DFT results

| compound | symmetry | measured | method | remark | empirically estimated Vickers hardness [GPa] | speed of sound (longitudinal, polycrystalline) [km s⁻¹] | polycrystalline transverse sound velocity [km s⁻¹] | θD from the mean sound velocity [K] |
|---|---|---|---|---|---|---|---|---|
| Ga6 N1 P1 Sb4 | C222 | - | DFT (PBEsol) | - | 4.319 | 4.290 | 2.261 | 262.7 |
| B2 Ge3 P2 Si1 | C2 | - | DFT (PBEsol) | - | 12.89 | 7.306 | 4.503 | 583.9 |
| B1 Ga1 P2 | Cm | - | DFT (LDA) | - | 12.35 | 7.732 | 4.606 | 610.8 |
| C1 Sn7 | P-43m | - | DFT (r2SCAN) | - | 3.487 | 3.764 | 1.981 | 212.9 |
| Al5 Ga2 In1 N8 | Pm | - | DFT (PBEsol) | - | 15.72 | 8.411 | 4.743 | 701.2 |
| B1 Ga3 P4 | Cm | - | DFT (r2SCAN) | - | 10.29 | 6.900 | 4.137 | 520.6 |
| zinc-blende gallium nitride | F-43m | Knoop hardness = 1830 kgf/mm² (zincblende); GaN (P63mc): longitudinal speed of sound = 7.8 km/s (from the single-crystal elastic constants), transverse speed of sound = 4.44 km/s (from the single-crystal elastic constants); GaN (wurtzite, P63mc): Debye temperature = 600 K | PET-OMAD-S (machine-learned potential) | - | 15.10 | 7.156 | 4.047 | 595.6 |
| As2 Ga3 In1 Sb2 | Pmm2 | - | DFT (PBEsol) | - | 4.750 | 4.201 | 2.384 | 263.4 |
| Ga4Al2As5P | Cm | - | DFT (PBEsol) | - | 6.364 | 5.294 | 3.031 | 356.3 |
| Al2 As2 Ga2 P1 Sb1 | P2 | - | HISS | - | 7.226 | 5.655 | 3.295 | 380.7 |
| C3 Ge2 Si3 Sn4 | P1 | - | DFT (PBEsol) | doubtful: it relaxed to a cell whose proportions differ from the given one's by over 8% | 6.447 | 5.168 | 2.850 | 351.4 |
| Al4 Ga2 In1 P7 | Cm | - | DFT (PBEsol) | - | 6.821 | 6.618 | 3.716 | 446.3 |
| Al1 As1 Ga1 In1 P2 | C222_1 | - | SOGGA | - | 5.879 | 5.460 | 3.010 | 354.1 |
| As3 B4 P1 | P-43m | - | GFN1-xTB (tight binding) | - | 19.60 | 8.246 | 5.176 | 725.2 |
| B1 Ga2 In1 P3 Sb1 | Amm2 | - | DFT (PBEsol) | - | 7.289 | 5.485 | 3.174 | 381.5 |
| Ga2BP3 | Cmc21 | - | DFT (PBEsol) | - | 10.99 | 7.117 | 4.257 | 548.1 |
| silicon (Si) | Ia-3 | Debye temperature = 517 K (polycrystal, calorimetric, low-temperature heat capacity); Si (Fd-3m): longitudinal speed of sound = 8.43 km/s (approximate, anisotropic), transverse speed of sound = 5.41 km/s; Si (cubic, Fd-3m): Knoop hardness = 1150 kgf/mm² (298 K) | DFT (PBEsol) | - | 9.297 | 8.140 | 4.872 | 612.6 |
| GeSi7C8 | F-43m | - | PET-OMAD-S (machine-learned potential) | - | 25.58 | 10.98 | 6.860 | 1026 |
| As1 B4 P3 | Cm | - | DFT (PBEsol) | - | 23.23 | 10.05 | 6.503 | 926.8 |
| In2AlGa2P4As | Cm | - | DFT (PBEsol) | - | 6.083 | 5.412 | 3.037 | 355.8 |
| Al1 As1 Ga1 Sb1 | Cc | - | DFT (PBEsol) | - | 5.279 | 4.757 | 2.713 | 304.4 |
| InGa2AlSbP3 | Pm | - | DFT (PBEsol) | - | 5.674 | 5.226 | 2.919 | 338.5 |